| Compound | Space group | System | Theory | Remark | Highest phonon wavenumber at q = 0 (without LO–TO splitting) [cm-1] | experiment |
|---|---|---|---|---|---|---|
| SrPbTeO6 | P312 | +1.5% shear strain between [0001] and [11-20] | PBEsol | without LO-TO splitting | 651 | - |
| Pd5Ru | P-62m, no. 189 | - | PBEsol | without LO-TO splitting | 230 | - |
| Cu4Hg | I4/m, no. 87 | - | HSE06 | without LO-TO splitting | 183 | - |
| LiO6Sc2Ta | R3, no. 146 | +1.5% biaxial strain in the (0001) plane | HSE06 | without LO-TO splitting | 749 | - |
| D022 Al3Ta | I4/mmm, no. 139 | - | PET-OMAD-S (machine-learned potential) | without LO-TO splitting | 339 | - |
| Co2Ge2Y | I4/mmm, no. 139 | -1.5% biaxial strain in the (001) plane | MACE-MPA-0 (machine-learned potential) | without LO-TO splitting | 276 | - |
| Hf2Se3Te3Ti | P3m1, no. 156 | - | r2SCAN+D3(BJ) | without LO-TO splitting | 271 | - |
| Cl | Cmce | - | BLYP+D3 | without LO-TO splitting | 437 | highest zone-centre phonon = 540 cm⁻¹ (15 K, Raman spectroscopy) |
| Ta2W3Mo4 | P-3m1 | - | MACE-MPA-0 (machine-learned potential) | without LO-TO splitting | 242 | - |
| BiScZr | P4/nmm, no. 129 | - | r²SCAN | without LO-TO splitting | 234 | - |
| Se6SnTaZr | P3m1, no. 156 | - | HSE06+D3(BJ) | without LO-TO splitting | 293 | - |
| MgSn5 | P-62m, no. 189 | - | PBEsol | without LO-TO splitting | 158 | - |
| ordered Si0.25Ge0.75O2 | P-4, no. 81 | +2.4% biaxial strain in the (001) plane, other dimensions held | HSE06 | without LO-TO splitting | 1070 | - |
| InSc3Se6Tl2 | C2/m, no. 12 | - | PBEsol | without LO-TO splitting | 267 | - |
| Ga2MgN4Si | I-42m, no. 121 | at 6 GPa | r2SCAN+D3(BJ) | without LO-TO splitting | 843 | - |
| AuCaSnZn2 | I4mm, no. 107 | - | r²SCAN | without LO-TO splitting | 172 | - |